Simulation summary

With HSE06@PBE, we obtain for a free-standing 2D crystal of Ga$_{3}$TeS$_{2}$ (uniaxial strain ε$_{yy}$ = +3%, y in-plane and ⊥ shortest lattice vector) an IP of 6.01 eV. With rev-vdW-DF2, we obtain for ordered W$_{0.5}$Mo$_{0.5}$Te$_{2}$ [P$\bar{6}$m2, no. 187] an elastic stiffness constant C$_{33}$ of 46.87 GPa and an elastic stiffness constant C$_{44}$ of 20.87 GPa. Calculations on hcp Pd ((10$\bar{1}$0) in-plane biaxial strain of +1%) with GFN1-xTB (tight binding) yield a V/N of 15.9 Å^3/atom. When unstrained Pd (Fm-3m) is measured, the volume is 14.71 Å³/atom (diffraction). With r²SCAN, we obtain for ZnTiCTe [R3m, no. 160] a V/N of 19.7 Å^3/atom. Calculations on TiAg$_{3}$ [Pm$\bar{3}$m, no. 221] with PBEsol yield a degree of spin polarisation around E$_{F}$ of 53.40 %, a VRH shear modulus G of 19.84 GPa, an E$_{Hill}$ of 56.25 GPa and an elastic stiffness constant C$_{44}$ of 45.62 GPa. With PBE, we obtain for ZrMo$_{3}$Si$_{2}$Ge$_{2}$ [Pmm2, no. 25] (at a pressure of 12 GPa) a V/N of 15.2 Å^3/atom. Calculations on Ta2MoN3 [P-6] with MACE-MPA-0 (machine-learned potential) yield an elastic stiffness constant C$_{44}$ of 83.37 GPa, an isotropic Poisson ratio (VRH) of 0.391, a polycrystalline longitudinal sound velocity of 5.507 km/s, a v$_{t}$ (polycrystal) of 2.329 km/s and a Θ$_{D}$ (elastic) of 353.0 K. With PET-MAD-S 1.6 (machine-learned potential), we obtain for Rb2KInF6 [Fm-3m] an E$_{form}$ of -3.01 eV/atom. With mBJ, we obtain for La$_{2}$FeCoO$_{6}$ [P$\bar{1}$, no. 2] (uniaxially strained by +3% along [100]) a magnetic moment per atom of 0.50 μB per atom. With PBE, we obtain for Ba$_{2}$ScTaO$_{6}$ [P4/mmm, no. 123] ((110) in-plane biaxial strain of +1.5%) a V/N of 14.7 Å^3/atom. Calculations on ordered Na$_{0.5}$Li$_{0.5}$NbO$_{3}$ [R3, no. 146] with WC yield an E$_{form}$ of -2.72 eV/atom. With PBE+U, we obtain for LaMn$_{2}$F$_{11}$ [I4/mcm, no. 140] a magnetic moment per atom of 0.00 μB per atom. Calculations on ordered Ba$_{0.5}$Sr$_{0.5}$GeS$_{3}$ [P$\bar{6}$m2, no. 187] with PBE yield a theoretical density of 3.964 g cm⁻³, a mean NN distance of 2.607 Å, an a-axis length of 6.738 Å, a c-axis lattice parameter of 5.994 Å and an avg. NN distance at the Ge site (6 neighbors) of 2.417 Å. With LDA, we obtain for CdI2-type HfS$_{2}$ (+3.38% shear, axes [1$\bar{1}$00] and [11$\bar{2}$0]) a lowest zone-center optical phonon frequency (negative if imaginary) of 149.7 cm-1. Calculations on zincblende ZnS [F$\bar{4}$3m, no. 216] ((001) in-plane biaxial strain of +1%) with PBEsol (remark: without LO-TO splitting) yield a highest-frequency Γ mode without LO–TO splitting of 279 cm-1. Measurements on unstrained ZnS (F-43m) find a highest zone-centre phonon of 277 cm⁻¹ (Raman scattering at room temperature). Calculations on ordered Mg$_{0.5}$Zn$_{0.5}$SnO$_{3}$ [R3, no. 146] with PET-OMAD-S (machine-learned potential) yield an elastic stiffness constant C$_{44}$ of 50.20 GPa. Calculations on Pt [Fm-3m] with WC yield a K$_{0}$ of 288 GPa. When Pt (Fm-3m) is measured, the bulk modulus is 276.4 GPa (300 K, isothermal, reduced from shock-wave data). With LDA, we obtain for α-Ti$_{3}$C$_{2}$Si ((0001) in-plane biaxial strain of -3%) a N(E) within ~0.4 eV of E$_{F}$ of 0.314 states/eV per atom. With PBE, we obtain for Fe$_{2}$ZrO$_{4}$ [Fd$\bar{3}$m, no. 227] an E$_{form}$ of -1.85 eV/atom. With PBEsol, we obtain for YScIn$_{2}$N$_{4}$ [R$\bar{3}$m, no. 166] (uniaxially strained by -1.5% along [11$\bar{2}$0]) an E(ε) − E(0) of 2.606 meV/atom and an applied uniaxial stress (σ > 0 for tension) of -4.478 GPa. With PET-MAD-S 1.6 (machine-learned potential), we obtain for ordered Hf$_{0.5}$Zr$_{0.5}$O$_{2}$ [Pmmn, no. 59] (+6.75% shear, axes [100] and [001]) an E(ε) − E(0) of 3.524 meV/atom and a shear stress σ$_{s}$ of 1.337 GPa. Calculations on Cd$_{3}$F$_{2}$Br$_{2}$Cl$_{2}$ [Fmmm, no. 69] (uniaxially strained by -0.5% along [001]) with LDA yield a V/N of 26.6 Å^3/atom. Calculations on anatase HfO$_{2}$ with PBEsol yield an E$_{form}$ of -3.63 eV/atom. Experimentally, HfO2 (monoclinic, P21/c) has a formation enthalpy of -1144.7 kJ/mol (298 K). With PET-MAD-S 1.6 (machine-learned potential), we obtain for Hf$_{4}$CN$_{3}$ [Cmmm, no. 65] ((001) in-plane biaxial strain of -0.5%) an E(ε) − E(0) of 0.855 meV/atom and a mean biaxial stress (tension positive) of -2.325 GPa. Calculations on BaZrO$_{3}$ [I4/mcm, no. 140] with LDA yield an electron effective mass m* of 0.50 mₑ. Calculations on PbTiO$_{2}$Te [P4/mmm, no. 123] with PBE (remark: without LO-TO splitting) yield a highest-frequency Γ mode without LO–TO splitting of 336 cm-1. Calculations on AlB3N4 [P3m1] (+2% biaxial strain in the (11-20) plane) with GFN1-xTB (tight binding) yield a calculated E$_{g}$ of 0.73 eV. With rSCAN, we obtain for LuCdSn [F$\bar{4}$3m, no. 216] a N(E) within ~0.2 eV of E$_{F}$ of 0.587 states/eV per atom and a mean Fermi speed of 6.404 10⁵ m/s. With PBEsol, we obtain for Co$_{3}$ZnF$_{8}$ [P2/m, no. 10] (remark: doubtful: the gap is so narrow that the bands may be inverted) a reciprocal of the direction-averaged inverse hole effective mass of 5.947 mₑ. Calculations on Mo2S3Te [Imm2] with PET-OMat-S (machine-learned potential) (remark: doubtful: it includes the strain energy of another functional's geometry) yield an E$_{form}$ of -0.70 eV/atom. With r²SCAN, we obtain for HgZnTe2 [R3m] (on the lattice of CdZnTe2) a calculated direct gap E$_{g}$,dir of 0.254 eV. Calculations on D019 Ti$_{3}$Sn with LAK (remark: doubtful: it includes the strain energy of another functional's geometry) yield an E$_{form}$ of -0.20 eV/atom.